Computed values

| Crystal | Symmetry | System | lab value | Method | Remark | Result |
|---|---|---|---|---|---|---|
| triclinic C₁₄H₁₈Br₂At₂N₂ | P1̄, triclinic | - | - | PBE0+SOC | - | calculated Eg (direct) 3.759 eV |
| monoclinic CuNbSe₃ | C2/m, monoclinic | - | - | hybrid DFT (HSE06) | - | calculated Eg (direct) 0.600 eV |
| monoclinic Ca₄Sn₂S₃O₅ | Pm, monoclinic | - | - | hybrid DFT (HSE06) | - | calculated Eg (direct) 1.906 eV |
| SrMgZnF6 | P312 | -1% biaxial strain in the (0001) plane | - | hybrid DFT (HSE06) | - | calculated Eg (direct) 7.833 eV; strain energy per atom 1.189 meV/atom; mean in-plane stress (negative in compression) -1.139 GPa |
| trigonal TiPtS₂Se₂ | P3̄m1, trigonal | -2.25% biaxial strain in the (11-20) plane | - | B3LYP | - | calculated Eg (direct) 0.538 eV |
| monoclinic C₄H₃BrN₂ | P2₁/c, monoclinic | - | - | HSE06+D3(BJ) | - | calculated Eg (direct) 4.602 eV |
| InSiTe3 | - | sheet | - | hybrid DFT (HSE06) | - | calculated Eg (direct) 1.536 eV; directionally averaged hole effective mass (harmonic mean) 0.333 m_e |
| CsCNS | Pbcm | - | - | DFT-LDA | - | calculated Eg (direct) 3.892 eV |
| Cs2SeS2 | Cmc21 | -2% uniaxial strain along [001] | - | M06-2X | - | calculated Eg (direct) 4.457 eV |
| monoclinic Hg₃Bi₂S₂Cl₈ | C2/m, monoclinic | -0.8% biaxial strain in the (100) plane | unstrained Hg3Bi2S2Cl8 (C2/m): optical gap 3.26 eV (at an unstated temperature, by optical measurement) | HSE06@PBE | - | calculated Eg (direct) 4.149 eV |
| tetragonal CsRbPtH₄ | I4̄m2, tetragonal | -1% uniaxial strain along [100] | - | hybrid DFT (HSE06) | - | calculated Eg (direct) 3.689 eV; strain energy per atom 0.086 meV/atom; uniaxial stress (+ tensile, − compressive) -0.118 GPa |
| Sr2Ca2MgCdP4 | Cm | +1% uniaxial strain along [100] | - | GLLB-SC | - | calculated Eg (direct) 2.603 eV |
| rhombohedral Cd₅SSeTe₃ | R3m, rhombohedral | +4.5% biaxial strain in the (0001) plane, other dimensions held | - | DFT-LDA | doubtful: the gap is so narrow that the bands may be crossed or inverted | calculated Eg (direct) 0.064 eV |
| RbYbSe2 | P63/mmc | - | - | hybrid DFT (HSE06) | 4f levels left out | calculated Eg (direct) 3.620 eV |
| orthorhombic MgGa₂SnN₄ | Pmm2, orthorhombic | - | - | HSE12 | - | calculated Eg (direct) 2.101 eV |
| trigonal SrZrSO₆ | P312, trigonal | - | - | DD-r2SCANH | - | calculated Eg (direct) 5.335 eV |